Simulation summary

At the PET-OMat-S (machine-learned potential) level, Ti3Pt2Au in P4/mmm, #123 shows an atomic volume of 16 Å3/atom. According to r²SCAN, KRb2Cu3As2 in R-3m, #166 has an atomic volume of 27 Å3/atom. According to r²SCAN, K4GaBr5 in I4, #79 has an atomic volume of 35 Å3/atom. At the GGA-PBEsol level, MnFeGa2 in Fm-3m, #225 shows an atomic volume of 12 Å3/atom. According to PET-OMat-S (machine-learned potential), HfCdNAs in R-3m, #166 has an atomic volume of 18 Å3/atom. Experimentally, Ti2N (I41/amd) at ambient pressure has a volume of 12.58 Å³/atom (diffraction). According to LDA, dititanium nitride (Ti2N) in R-3m, #166 (under an applied pressure of 8 GPa) has an atomic volume of 11 Å3/atom. As measured, ScB2 (P6/mmm) has a volume of 10.08 Å³/atom (diffraction). According to LDA, AlB2-type ScB2 in P6/mmm has an atomic volume of 10 Å3/atom. At the r²SCAN level, SrGeV2O8 in P-3, #147 shows an atomic volume of 14 Å3/atom. According to r²SCAN, CuNiSn4 in R-3m, #166 has an atomic volume of 21 Å3/atom. At the GGA-PBEsol level, Mg3SSe2 in Immm, #71 shows an atomic volume of 19 Å3/atom. According to PET-OMAD-S (machine-learned potential), Zr2S in P63/mmc, #194 has an atomic volume of 20 Å3/atom. As measured, unstrained GaN (P63mc) has a volume of 11.52 Å³/atom (diffraction). According to PET-MAD-S 1.6 (machine-learned potential), rock-salt GaN in Fm-3m (+2% uniaxial strain along [001]) has an atomic volume of 9 Å3/atom. Experimentally, unstrained Nb3Sb (Pm-3n) has a volume of 18.24 Å³/atom (diffraction). At the PET-MAD-S 1.6 (machine-learned potential) level, Nb3Sb in Pm-3n (-1.2% biaxial strain in the (110) plane) shows an atomic volume of 18 Å3/atom. When ZrO2 (P21/c) is measured, the volume is 11.70 Å³/atom (diffraction). According to SevenNet-l3i5 (machine-learned potential), anatase-type ZrO2 in I41/amd has an atomic volume of 15 Å3/atom. According to AM05, SrMg2N2 in P-3m1 has an atomic volume of 14 Å3/atom. Experiment gives AgAlTe2 (I-42d) at ambient pressure a volume of 29.31 Å³/atom (diffraction). According to HSE, chalcopyrite silver aluminum ditelluride (under an applied pressure of 2 GPa) has an atomic volume of 30 Å3/atom. At the r²SCAN+D3(BJ)-ATM level, tin(IV) hydride (SnH4) in C2/c, #15 (under an applied pressure of 2 GPa) shows an atomic volume of 12 Å3/atom. According to GFN1-xTB (tight binding), Ga3BP4 in R3m, #160 (uniaxial [0001] strain of +2%) has an atomic volume of 20 Å3/atom. According to LDA, Ti2V in P-3m1, #164 has an atomic volume of 15 Å3/atom. At the GGA-PBEsol level, Cs2SnCl2I2 in I4/mmm, #139 shows an atomic volume of 41 Å3/atom. According to HSE, ZrCuInAl in Pmmm, #47 has an atomic volume of 18 Å3/atom. According to rev-vdW-DF2, ThSe2Cl2 in C2/m, #12 has an atomic volume of 29 Å3/atom. According to GGA-PBEsol, BeZnO2 in I-42d, #122 has an atomic volume of 9 Å3/atom. According to r²SCAN+SOC, BaPt4In in F-43m, #216 has an atomic volume of 20 Å3/atom.